- Ru5Cu2Al3 (P2/m), at 5 GPa: DFT (PBEsol) unit cell dimension a 6.558 Å, lattice parameter b 2.940 Å, lattice constant c 6.572 Å, mass density 9.348 g/cm³, mean distance to the closest neighbouring atom 2.529 Å, shortest Ru–neighbor distance in the first coordination shell 2.523 Å
- CsTlCl3 (cesium thallium trichloride) (Fm-3m), -2% biaxial strain in the (001) plane: DFT (PBE) harmonic mean of the directional hole effective masses 0.535 m0
- ordered Ba0.5Sr0.5TiO3 (P4/mmm), +0.5% uniaxial strain along [001]: rigid-ion Morse (force field) strain energy 0.136 meV/atom, σ (uniaxial, tension positive) 0.716 GPa
- HfSn3S4Se4, 2D form: DFT (PBE) (remark: doubtful: the gap is so narrow that the bands may be inverted) conduction-band effective mass 0.31 m0
- Ga6N5As (P3m1): MACE-MPA-0 (machine-learned potential) E_f -0.35 eV per atom
- In2CO (P3m1): SevenNet-l3i5 (machine-learned potential) lowest optical-branch frequency at the BZ center (negative for an imaginary mode) 83.77 cm^-1
- Co2NiPt2CuAl6 (Pmm2): DFT (PBE) calculated energy gap 0.00 eV
- KFeF3 (potassium trifluoroferrate(II)) (P4/mmm): optB88-vdW cell volume per atom 13.9 A^3/atom; vs experiment: KFeF3 (Pm-3m): volume 13.98 Å³/atom (diffraction)